{"formula": "α-Li2O", "case": "under biaxial strain of +0.8% in the (110) plane", "xc": "AM05", "remark": "without LO-TO splitting", "maximum zone-center phonon frequency (no LO-TO splitting) [cm⁻¹]": 524, "lab value": "unstrained Li2O (antifluorite, Fm-3m): highest zone-centre phonon 520 cm⁻¹ (powder, Raman spectroscopy)"}
{"formula": "W2OF8", "sg": "C2/m", "case": "+2.4% biaxial strain in the (001) plane", "xc": "HSE06", "theoretical band gap [eV]": 1.1}
{"formula": "cubic In2O3", "case": "under biaxial strain of +2.4% in the (001) plane", "xc": "GGA-PBEsol", "theoretical band gap [eV]": 0.8, "lab value": "unstrained In2O3 (bixbyite, Ia-3): band gap 2.75 eV (indirect)"}
{"formula": "ordered In0.5Ga0.5Bi", "sg": "P-4m2", "case": "keeping the InGaSb2 lattice", "xc": "TASK", "average DOS within approximately ±0.2 eV of the Fermi level [states/eV per atom]": 0.015}